{"compound": "Ta4Os", "space_group": "R-3m, No. 166", "method": "r2SCAN", "average volume per atom [Å³/atom]": 17.0}
{"compound": "Ag2CdSiS4", "space_group": "Pc", "method": "r2SCAN+rVV10", "magnetic moment [μ_B/atom]": 0.00}
{"compound": "RbCo4Sb12", "space_group": "Im-3, No. 204", "method": "r2SCAN+rVV10", "theoretical density [g/cc]": 7.76, "energy above the convex hull of competing phases [meV atom⁻¹]": 13, "atomization energy per atom [eV atom⁻¹]": 3.35, "density of states at the Fermi energy [per eV per atom]": 0.21}
{"compound": "Ti6Si2B", "space_group": "P-62m", "method": "PBEsol", "formation enthalpy [eV atom⁻¹]": -0.70}
{"compound": "Ca3WO6", "space_group": "R3, No. 146", "method": "r2SCAN+rVV10", "formation enthalpy [eV atom⁻¹]": -3.08, "experiment": "Ca3WO6 (P21/c): formation enthalpy = -2930 kJ/mol, or -3.04 eV/atom (298 K, thermochemical tables)"}
{"compound": "Ti3InN", "space_group": "Pm-3m", "system": "(100) surface", "method": "PET-MAD, on structures that it relaxed and DFT didn't", "remark": "on the Ti2N side of (100), O next to Ti, H to N and Ti", "dissociation barrier of adsorbed H2O (MLIP, on MLIP-relaxed structures) [eV]": 0.32, "transition-state energy E_TS for dissociative adsorption of H2O (ML force field for both relaxation and energies) [eV]": -0.404}
{"compound": "VPd6Cd", "space_group": "P4/mmm, No. 123", "method": "r2SCAN", "theoretical density [g/cc]": 10.99, "energy above the convex hull of competing phases [meV atom⁻¹]": -22, "atomization energy per atom [eV atom⁻¹]": 4.11, "density of states at the Fermi energy [per eV per atom]": 0.62}
{"compound": "MoN", "space_group": "P6_3/mmc, No. 194", "system": "(10-13)-oriented surface", "method": "r2SCAN", "surface energy [J m-2]": 2.21}
{"compound": "Pr3Pd4Ge4", "space_group": "Immm, No. 71", "system": "(015)-oriented surface", "method": "r2SCAN", "WF [eV]": 3.60}
{"compound": "Ba2Ag2Te3", "space_group": "R-3m, No. 166", "method": "G0W0@r2SCAN (with r2SCAN's spin-orbit coupling added)", "smallest direct bandgap in single-shot GW (G₀W₀) with spin–orbit effects [eV]": 2.15, "calculated difference between the direct and fundamental band gaps (G0W0+SOC) [eV]": 0.03}
{"compound": "Sc11Ga20RuO48", "space_group": "F222, No. 22", "method": "r2SCAN", "remark": "the magnetic order is undecided", "maximum on-site magnetic moment [Bohr magnetons]": 3.43, "magnetization [T]": 0.07, "E(lowest non-FM order) − E(FM) [meV per magnetic atom]": 0.0}
{"compound": "Hf4RuCu", "space_group": "P4/mmm, No. 123", "method": "r2SCAN", "magnetic moment [μ_B/atom]": 0.00}
{"compound": "CdAsP", "space_group": "I2_12_12_1, No. 24", "system": "point defect Zn(i)", "method": "r2SCAN, against HSE06's band edges", "donor ionization energy [eV]": 0.20, "deepest defect transition level, from the nearer of the VBM and CBM [eV]": 0.20}
{"compound": "YTaN3", "space_group": "P2_1/c, No. 14", "method": "r2SCAN", "average volume per atom [Å³/atom]": 12.7}
{"compound": "Pt3CuAl", "space_group": "Cmcm, No. 63", "system": "(131)-oriented surface", "method": "r2SCAN", "surface energy [J m-2]": 1.85}
{"compound": "ZnGa2TiN4", "space_group": "I-42m, No. 121", "method": "r2SCAN+rVV10", "magnetic moment [μ_B/atom]": 0.00}
{"compound": "Mo3Al2Si4", "space_group": "C2, No. 5", "method": "r2SCAN", "theoretical density [g/cc]": 6.04, "energy above the convex hull of competing phases [meV atom⁻¹]": 1, "atomization energy per atom [eV atom⁻¹]": 5.18, "density of states at the Fermi energy [per eV per atom]": 0.49}
{"compound": "HfSe3", "space_group": "P2_1/m, No. 11", "method": "r2SCAN+D4", "theoretical density [g/cc]": 7.21, "energy above the convex hull of competing phases [meV atom⁻¹]": -7}
{"compound": "La8TiIr24Ga15", "space_group": "Cmm2", "system": "(111) surface", "method": "r2SCAN", "surface energy [J m-2]": 1.70}
{"compound": "Nb3V5", "space_group": "Cmmm, No. 65", "system": "(114)-oriented surface", "method": "r2SCAN", "surface energy [J m-2]": 2.23}
{"compound": "KSmTe2", "space_group": "R-3m", "method": "HSE06", "average volume per atom [Å³/atom]": 37.0}
{"compound": "V4Ga2N", "space_group": "I4_1/amd, No. 141", "method": "r2SCAN+rVV10", "average volume per atom [Å³/atom]": 12.6}
{"compound": "chalcopyrite-type ZnGeP2", "method": "the study of doping limits (r2SCAN, against HSE06's band edges)", "n-type doping limit below the CBM [eV]": 0.23, "p-type dopability limit above the valence band edge [eV]": -0.15}
{"compound": "Zr7O11N2", "space_group": "P1, No. 1", "method": "HSE06", "calculated bandgap [eV]": 4.60}